DFT results

Mn2Si2Y (0 0 1) (I4/mmm) / DFT-r2SCAN / work function: 2.9 eV
BiSbZn (C2/m) / r2SCAN+rVV10 / formation energy: 0.2 eV per atom
Th3Pb (Pm-3m) / DFT-r2SCAN (remark: with spin-orbit coupling) / energy above competing phases: 89 meV/atom
MgPd2Sn2 (0 1 0) (Pmmn) / RPBE / adsorption energy of H by RPBE: -0.13 eV / adsorption energy of OH by RPBE: -0.73 eV / adsorption energy of H less that of OH by RPBE: 0.60 eV
thallic sulfide (Tl2S3) (R-3m) / r2SCAN+rVV10 / volume: 23 Å³ per atom
AuInMg (F-43m) / DFT-r2SCAN / density: 8.31 g/cm³ / energy above competing phases: -37 meV/atom / cohesive energy: 2.97 eV/atom / states at Fermi level: 0.38 per eV per atom
SmBr3 (Cmcm), (041) surface / r2SCAN+rVV10 / surface energy: 0.2 J/m²
Ga2O7Sn2 (1 1 1) (C2/c) / DFT-r2SCAN / surface energy: 1.2 J/m²
Cu15Ga16LiS16Te16 (P1) / r2SCANh / formation energy: -0.6 eV per atom
ordered Ga0.25Al0.75N (0 1 0) (Cm) / DFT-r2SCAN / surface energy: 2.4 J/m²
SrSiF6 (R-3) / DFT-r2SCAN / volume: 14 Å³ per atom
Cu2S2Se2SiZn (C2), point defect Ni(Cu) / the study of a defect (r2SCAN, against HSE06's band edges) / defect's formation energy in mid-gap, under the growth that favours it: 1.07 eV
Cd16Be7MoO24 (Pm) / DFT-r2SCAN / bulk modulus: 123 GPa
Al2FeHf6 (P-62m) / DFT-r2SCAN / volume: 19 Å³ per atom
Nb5Ga3 (I4/mcm), (111) surface / DFT-r2SCAN / surface energy: 2.3 J/m²
C5Nb5Zr (C2/m) / DFT-r2SCAN / bulk modulus: 259 GPa
Ti4MoC5 (R-3m) / DFT-r2SCAN / surface energy of the lowest termination of the easiest face at the C-rich limit: 1.59 J/m² / work function of the lowest termination of the easiest face at the C-rich limit: 4.10 eV
In16S48Sc15Zr (P1) / HSE06+D3 (remark: the magnetic order is undecided) / net magnetic moment: 0.0 μB per atom
AlGeLi3O5 (Pna2_1) / r2SCAN+rVV10 / shear modulus: 52 GPa / Young's modulus: 130 GPa
NiP2W (P6_3/mmc) / DFT-r2SCAN / net magnetic moment: 0.0 μB per atom
lutetium tetraboride (LuB4) (P4/mbm), (1 1 1) surface plane / r2SCAN+rVV10 / surface energy: 2.3 J/m²
Mg4MnO5 (Immm) / DFT-HSE06 / volume: 10 Å³ per atom
CdMg2O3 (P-3m1) / DD-r2SCANH with spin-orbit coupling / calculated band gap: 4.9 eV
Er5P12Ru19 (P-62m) / DFT-r2SCAN / bulk modulus: 227 GPa
Mn2Ni (I4/mmm) / DFT-r2SCAN / volume: 13 Å³ per atom
C3O2Zr6 (1 3 1) (C2/m) / DFT-r2SCAN / work function: 2.9 eV
Co10Ga3La (Fmm2) / DFT-r2SCAN / net magnetic moment: 1.1 μB per atom
CdNb2O9Sn3 (Cm) / DFT-r2SCAN / electronic permittivity by r2SCAN: 5.22
Al8CaMg3 (P3m1) / DFT-r2SCAN / volume: 19 Å³ per atom
zinc-blende cobalt monoxide / DFT-r2SCAN / volume: 11 Å³ per atom [expt.: CoO (Fm-3m): volume 9.71 Å³/atom (diffraction)]
Heusler Co2GeMn / DFT-r2SCAN / shear modulus: 108 GPa / Young's modulus: 277 GPa
Ag3I6In (3 1 -1) (C2) / r2SCAN+rVV10 / surface energy: 0.2 J/m²